First-principles data

Bi2As2S3 [R-3m] was studied in optB86b-vdW, where its cell volume per atom equals 25 Å^3/atom. Experimentally, OPd2Zr4 (Fd-3m) has a volume of 17.24 Å³/atom (diffraction). OPd2Zr4 [Fd-3m] was studied in r²SCAN, where its cell volume per atom equals 17 Å^3/atom. Within r²SCAN, Sc4BS3 [Cmmm] is found to have a cell volume per atom of 17 Å^3/atom. In the lab, KPPbS4 (Pnma) shows a volume of 26.24 Å³/atom (diffraction). KPPbS4 [Pnma] was studied in r2SCAN+rVV10, where its cell volume per atom equals 26 Å^3/atom. PPtPu [P6_3/mmc] was studied in r²SCAN, where its cell volume per atom equals 20 Å^3/atom. Within r2SCAN+rVV10, diyttrium triselenide [Fddd] is found to have a cell volume per atom of 29 Å^3/atom. As measured, HoPO4 (I41/amd) has a volume of 11.86 Å³/atom (diffraction). Within r2SCAN+rVV10, xenotime holmium(III) phosphate is found to have a cell volume per atom of 12 Å^3/atom. Within r²SCAN, MgZr2Ag [P4mm] is found to have a cell volume per atom of 21 Å^3/atom. ordered Cu2Te2.5S0.5 [Pmmn] was studied in r²SCAN, where its cell volume per atom equals 23 Å^3/atom. CaCs2Se2 [Ibam] was studied in r2SCAN+rVV10, where its cell volume per atom equals 41 Å^3/atom. GaTiOF5 [P1] was studied in r²SCAN, where its cell volume per atom equals 13 Å^3/atom. Within r²SCAN, O12SbSc6 [R-3] is found to have a cell volume per atom of 11 Å^3/atom. B20 GeRu [P2_13] was studied in r²SCAN, where its cell volume per atom equals 14 Å^3/atom. ZnGeO3 [Pnma] was studied in HSE, where its cell volume per atom equals 9 Å^3/atom. ordered Cd0.5Zn0.5SnSb2 [I-4] was studied in r2SCAN+rVV10, where its cell volume per atom equals 33 Å^3/atom. Within r2SCAN+rVV10, In3S [R-3m] is found to have a cell volume per atom of 25 Å^3/atom.